Computed values

compound & symmetry & case & theory & remark & result & measured \\
\hline
orthorhombic MgNa$_2$Cl$_4$ & Pbam & - & r2SCAN+rVV10 & - & formation energy from the elements -2.2 eV atom⁻¹ & - \\
orthorhombic AlMnGe & Fdd2 & - & r2SCAN & - & average volume per atom 14 Å³ per atom & AlMnGe (P4/nmm): volume 15.15 Å³/atom (diffraction) \\
Cr3Se8 & R-3 & - & r2SCAN & - & formation energy from the elements -0.5 eV atom⁻¹ & - \\
TlSe-type GaInTe$_2$ & - & - & r2SCAN+rVV10 & - & net magnetic moment μ 0.0 Bohr magnetons per atom & - \\
(10-1)-oriented triclinic Au$_2$BrCl$_3$ surface & P-1 & - & r2SCAN+rVV10 & - & surface energy σ 0.2 J m-2 & - \\
ZB GaAs & - & - & r2SCAN+rVV10 & - & formation energy from the elements -0.4 eV atom⁻¹ & formation enthalpy -71 kJ/mol (298 K) \\
trigonal MnZn$_3$S$_4$ & P3m1 & - & HSE06 & - & volumetric mass density 3.83 g/cc; energy above the convex hull of competing phases 9 meV/atom & - \\
orthorhombic Sr$_2$OCN$_2$ & Pnma & - & HSE06 & - & calculated direct gap E$_g$^dir 5.06 eV & - \\
Ta3Mo2Os & P-3m1 & double counting: fixed, bands: r2scan, kelvin: 600 & r2SCAN+DMFT at 600 K with a fixed double counting & - & magnetic-ion contribution to the states at the poorer edge of the DMFT gap (0 if there is no gap or a wide band sets it) 0.00 % & - \\
hexagonal Ti$_3$Te$_4$ & P6$_3$/m & - & r2SCAN & the magnetic order is undecided & highest magnetic moment on any atom 0.93 μB; μ_0M_s 0.07 T; abs(P(E$_F$)) 11 %; FM stabilisation energy against the most favourable competing order -33 meV per magnetic atom & - \\
(110)-oriented tetragonal Pt$_{12}$Si$_5$ surface & I4/m & - & r2SCAN & - & work function 5.1 eV & - \\
Co5Al4Ge & P4/mmm & - & r2SCAN & - & average volume per atom 12 Å³ per atom & - \\